DFT results

DFT-HSE06 predicts that KCO2(NO3) (P1) has a calculated E_gap of 5.51 eV. r2SCAN+rVV10 gives HfZrSe2S4 (Pm) an E_form of -1.35 eV per atom. DFT-HSE06 gives Cs2LiAlCl6 (Fm-3m) a calculated lowest direct bandgap of 5.35 eV and a ρ of 3.26 g cm⁻³. DFT-r2SCAN gives potassium sodium lead oxide (KNaPb2O3) (R32) an E_form of -1.39 eV per atom. r2SCAN+D4 predicts that Li2IBr (P3m1) has a magnetic moment of 0.00 μB per atom. DFT-r2SCAN gives TiTaB (Fmmm) an E_form of -0.55 eV per atom. DFT-HSE06 predicts that LiInTe2 (I222) has a calculated lowest direct bandgap of 1.24 eV. When LiInTe2 (chalcopyrite, I-42d) is measured, the band gap is 1.46 eV. DFT-r2SCAN gives radium palladium zirconium oxide (Ra2PdZrO6) (Fm-3m) a magnetic moment of 0.00 μB per atom. DFT-r2SCAN gives monoclinic HfO2 (P21/c) a ρ of 10.10 g cm⁻³, a decomposition energy ΔE_d (compound minus competing phases) of -389 meV atom⁻¹ and a cohesive energy (E_coh) of 7.82 eV per atom. Experimentally, it has a density of 10.108 g/cm³ (monoclinic, baddeleyite type, 298 K, X-ray density) and a cohesive energy of 7.81 eV per atom (monoclinic, atomization enthalpy at 298 K, thermochemical cycle). r2SCAN+rVV10 gives thallium calcium fluoride (TlCaF3) (Imma) an E_form of -3.29 eV per atom. DFT-HSE06 gives h-YInO3 a calculated E_gap of 3.57 eV. When it is measured, the band gap is 3.8 eV (powder, diffuse reflectance edge). r2SCAN+rVV10 predicts that SrRuPH (P4/nmm) has a ρ of 5.39 g cm⁻³, a decomposition energy ΔE_d (compound minus competing phases) of 4 meV atom⁻¹, a cohesive energy (E_coh) of 4.57 eV per atom and an electronic density of states at the Fermi level N(E_F) of 0.22 per eV per atom. r2SCAN+rVV10 gives In3GaSb2Se4 (R3m) a ρ of 5.43 g cm⁻³ and a cohesive energy (E_coh) of 3.23 eV per atom. an optimally tuned hybrid (PBE-based, with a spin-orbit correction) predicts that TeSe (P3_221) has a calculated smallest vertical gap minus fundamental gap at the optimally tuned hybrid level of 0.04 eV. DFT-r2SCAN gives Li2ZnMo2N4 (P-3m1) an E_form of -0.62 eV per atom. r2SCAN+rVV10 predicts that KBi(IO3)4 (Pnc2) has a min. optical phonon freq. (Γ point) of 39 cm-1, a highest phonon frequency at Γ with the non-analytical term correction of 810 cm-1 and a smallest principal static dielectric constant of 13.29. DFT-r2SCAN predicts that SrTl intermetallic (Pm-3m) has a cell volume per atom of 33.6 Å³/atom. In the lab, it shows a volume of 32.92 Å³/atom (diffraction). DFT-r2SCAN predicts that potassium lithium indium arsenide (K2LiInAs2) (Cmce) has a cell volume per atom of 26.8 Å³/atom. Experiment gives it a volume of 26.55 Å³/atom (diffraction). DFT-HSE06 gives WO2F2 (Cmcm) a calculated E_gap of 4.23 eV. DFT-PBEsol gives 1T-PtTe2 an intrinsic (phonon-limited) resistivity along the easy transport direction at 300 K of 17.31 μΩ-cm, a ρ_max/ρ_min over crystal directions of 1.21, a Ziman resistivity ρ_e-ph at T = 77 K of 3.45 μΩ-cm, a temperature coefficient of the phonon-limited resistivity at 300 K of 0.35 % per K, a Drude transport lifetime τ_tr at T = 300 K of 11.8 fs and a plasma frequency (PBEsol) of 4.75 eV. Measurements on PtTe2 (P-3m1) find a plasma energy of 3.43 eV (in the basal plane, 10 K, Drude-Lorentz fit to infrared conductivity). DFT-PBEsol predicts that K3NaB3N3 (P3) (compare: mixture) has a volume V from the PBE functional revised for solids (PBEsol) of 30.87 Å³/atom and a PBEsol formation energy of -0.756 eV per atom. DFT-r2SCAN gives potassium rhodium indium hydride (K2RhInH6) (Fm-3m) (temperature: 300, doping: 20) an inertial (conductivity) effective mass at 300 K with 10²⁰ electrons/cm³ of 0.26 m₀, a N_v*K* for electrons (n = 10²⁰ cm⁻³, T = 300 K) of 43.1, a best-axis power factor S²σ at optimal electron doping at 300 K for a relaxation time of 10 fs of 80.9 μW/(cm K²), a conductivity effective mass at a hole concentration of 10²⁰ cm⁻³ and 300 K of 0.13 m₀, a N_v*K* for holes (p = 10²⁰ cm⁻³, T = 300 K) of 4.2 and a doping-optimized p-type power factor along the most favorable axis at 300 K for a 10 fs scattering time of 7.2 μW/(cm K²). r2SCAN+D4 predicts that AuSH (Aem2) has a magnetic moment of 0.00 μB per atom. r2SCAN+rVV10 predicts that sodium yttrium magnesium antimonide (NaYMgSb2) (P3m1) has a low-frequency dielectric constant of 20.5. DFT-r2SCAN predicts that Sr6Si2NH (P4/m) has a conduction-band density of states effective mass of 0.84 m₀, an electron effective mass in the lightest direction of 0.33 m₀, a largest principal value of the conduction-band effective mass tensor of 0.79 m₀, an energy of the next band above the CBM at the same k-point, relative to the CBM of 0.05 eV, a density of states effective mass of holes m_dh of 0.79 m₀ and an effective hole mass m_h* along the direction of smallest mass of 0.19 m₀. r2SCAN+rVV10 gives TaSiAs (P4/nmm) an α_sol (flat surface) of 52 %, a plasmonic figure of merit −ε′/ε″ at 633 nm of 0.00, a spectral reflectance at 633 nm of 47 %, a visible light transmission (VLT) at 10 nm film thickness of 22 %, a reflectance difference between polarizations at 633 nm of 2 points and an ω_p,mid/ω_p,max (principal values) of 0.86. r2SCAN+rVV10 gives CsBrCl2 (Pnma) a ρ of 3.48 g cm⁻³, a decomposition energy ΔE_d (compound minus competing phases) of 10 meV atom⁻¹ and a cohesive energy (E_coh) of 2.55 eV per atom. DFT-HSE06 predicts that GeP2 (P-421m) has a calculated E_gap of 1.55 eV. DFT-r2SCAN predicts that scheelite-type SrZnF4 has a cell volume per atom of 14.4 Å³/atom. Experiment gives SrZnF4 (I41/a) a volume of 14.42 Å³/atom (diffraction). r2SCAN+D4 gives 2H-WS2 (P6_3/mmc) an exfoliation energy normalised by in-plane area of 20.5 meV/Å^2. r2SCAN+rVV10 gives LiBeSb (P63mc) a calculated E_gap of 1.09 eV. r2SCAN, of the electrons alone, at long wavelengths predicts that sodium mercury antimonide (Na4HgSb2) (R-3m) has an optical anisotropy Δn of 0.779 and an index of refraction of 2.510.